First-principles data

Task: estimate the GLLB-SC result for TiSi2GeO8 (P-1) (at 12 GPa).
Answer: calculated Eg^dir 3.941 eV

Q: What does DFT (PBE) give for Sn2Si3 (R3m)?
A: The atomic volume is 26.3 Å³ per atom.

Q: What does DFT (PBEsol) give for TlNaF2 (R-3m) (on the lattice of KNaF2)?
A: The mean nearest-neighbour distance is 2.408 Å and the ⟨dNN⟩ (Tl site, 6-fold coordination) is 2.677 Å.

Q: What does MACE-MPA-0 (machine-learned potential) give for O3-NaScO2?
A: The lowest zone-center optical phonon frequency (negative if imaginary) is 154.7 cm^-1.

Q: What does DFT (PBEsol) give for LaNi3B4O12 (R32)?
A: The electronic density of states near the Fermi level (within about 0.4 eV) is 0.294 states/eV per atom, the spin polarization around the Fermi energy is 80.48 % and the maximum local spin moment is 0.818 μB.

Task: estimate the DFT (PBEsol) result for AlGaCO (R3m) (at 5 GPa).
Answer: lattice parameter a 3.221 Å, c-axis lattice parameter 15.34 Å, density ρ 4.506 g/cm3, mean nearest-neighbour distance 1.914 Å, minimum first-shell distance around C 1.903 Å and first-shell C bond distance (max.) 1.903 Å

When unstrained CuInW2O8 (C2/c) is measured, the volume is 11.68 Å³/atom (diffraction).
Q: What does PET-OMAD-S+D3(BJ) (machine-learned potential) give for CuInW2O8 (P2) (+1% uniaxial strain along [001])?
A: The atomic volume is 11.4 Å³ per atom.

Q: What does DFT (PBE) give for Ta2Hf2CN3 (P-6m2)?
A: The electronic density of states near the Fermi level (within about 0.2 eV) is 0.332 states/eV per atom.

Task: estimate the rev-vdW-DF2 result for Si2C3 (R-3m) (remark: doubtful: it includes the strain energy of another functional's geometry).
Answer: formation enthalpy 0.47 eV/atom

Q: What does SevenNet-0 (machine-learned potential) give for PbTi2ZrO6 (R32)?
A: The formation enthalpy is -2.54 eV/atom.

Task: estimate the DFT (PBEsol) result for LaTe (Fm-3m) (on the lattice of LaSe).
Answer: mean nearest-neighbour distance 3.010 Å and ⟨dNN⟩ (Te site, 6-fold coordination) 3.010 Å

Task: estimate the hybrid DFT (HSE06) result for BiSb3Te6 (R-3m) (remark: doubtful: it includes the strain energy of another functional's geometry).
Answer: ΔE vs. Pm order 0.694 meV/atom

Task: estimate the DFT (r2SCAN) result for BaPb3Al2Nb2O12 (I4mm).
Answer: lattice parameter a 5.612 Å, c-axis lattice parameter 15.75 Å, density ρ 7.974 g/cm3 and mean nearest-neighbour distance 2.094 Å

Q: What does DFT (PBEsol) give for Rb2PbSnF6 (P4/mmm)?
A: The average electron effective mass is 0.41 mₑ.

Task: estimate the DFT (PBE) result for B2 MgSc (Pm-3m).
Answer: electronic density of states near the Fermi level (within about 0.2 eV) 1.230 states/eV per atom, Fermi velocity averaged over the Fermi surface 3.077 10⁵ m/s, G_VRH 29.54 GPa, modulus of elasticity (Hill average) 74.06 GPa, C11 65.51 GPa and C12 42.32 GPa

Task: estimate the DFT (PBEsol) result for Sc4InBN6 (P3m1).
Answer: atomic volume 13.2 Å³ per atom

Q: What does PBE+D3(BJ) give for Zr4S3Se3Te2 (Pm)?
A: The density ρ is 5.364 g/cm3, the mean nearest-neighbour distance is 2.633 Å, the lattice parameter a is 6.344 Å, the length of lattice vector b is 3.663 Å, the c-axis lattice parameter is 12.70 Å and the angle β between the conventional lattice vectors a and c is 90.75 degrees.

Q: What does DFT (r2SCAN) give for antifluorite Li2Te?
A: The calculated band-gap energy is 2.91 eV.

Q: What does DFT (PBEsol) give for CrW3C2N2 (Fmm2) (-2.4% biaxial strain in the (001) plane)?
A: The lattice parameter a is 5.409 Å, the length of lattice vector b is 5.530 Å, the c-axis lattice parameter is 9.995 Å, the density ρ is 14.56 g/cm3, the mean nearest-neighbour distance is 2.099 Å and the minimum first-shell distance around N is 2.115 Å.

Task: estimate the LAK result for MgCoF4 (Cmmm).
Answer: maximum local spin moment 2.780 μB

Q: What does DFT (PBE) give for CdMnSe2 (P3m1)?
A: The atomic volume is 27.8 Å³ per atom.

Q: What does PET-OMat-S (machine-learned potential) give for PtPdSi2 (Pmn21) (remark: without LO-TO splitting)?
A: The maximum zone-center phonon frequency (no LO-TO splitting) is 396 cm^-1.

Q: What does rSCAN give for Sr2MnReO6 (Fm-3m) (remark: doubtful: it includes the strain energy of another functional's geometry)?
A: The formation enthalpy is -2.50 eV/atom.

Q: What does DFT (PBE) give for IrCo3Si4 (R3) (+1% uniaxial strain along [0001])?
A: The strain energy Es is 1.084 meV/atom and the σ (uniaxial, tension positive) is 2.963 GPa.